Al3PAs2 (P3m1, No. 156) by RPBE → mean atomic volume 23.1 Å3/atom
monoclinic Nb6C5, +1.2% isotropic strain within the (001) plane by SevenNet-l3i5 (machine-learned potential) → mean atomic volume 12.6 Å3/atom; vs experimental value: unstrained Nb6C5 (C2/m): volume 12.00 Å³/atom (diffraction)
ordered Ga0.5Al0.5Sb (Cm, No. 8), ordered Cm structure with 39% unlike-atom pairs by PET-MAD-S 1.6 (machine-learned potential) → mean atomic volume 29.2 Å3/atom
ZrNbSiGe (Pmmm, No. 47) by PET-OMAD-S (machine-learned potential) → mean atomic volume 17.0 Å3/atom
intermetallic AlCu (P63/mmc, No. 194) by PBE → mean atomic volume 15.6 Å3/atom; vs experimental value: AlCu (C2/m): volume 14.03 Å³/atom (diffraction)
ordered SnSe0.5Te0.5 (P4/mmm, No. 123) by PBEsol → mean atomic volume 28.7 Å3/atom
lanthanum yttrium aluminum oxide LaYAl2O6 (R32, No. 155) by SevenNet-l3i5+D3(BJ) (machine-learned potential) → mean atomic volume 10.6 Å3/atom
Ca5Fe4NO13 (Pm, No. 6) by PBE+U → mean atomic volume 12.5 Å3/atom
Te-I by PBEsol → mean atomic volume 31.7 Å3/atom; vs experimental value: volume 33.94 Å³/atom (diffraction)
C54 TiGe2 by PBEsol → mean atomic volume 15.5 Å3/atom; vs experimental value: volume 15.97 Å³/atom (diffraction)
ordered WVS2.5Te1.5 (Cm, No. 8), -2.4% isotropic strain within the (100) plane by r2SCAN+D3(BJ) → mean atomic volume 19.6 Å3/atom
strontium titanium niobium oxide Sr2TiNbO6 (I4/m, No. 87), +1% isotropic strain within the (001) plane by PBE → mean atomic volume 13.0 Å3/atom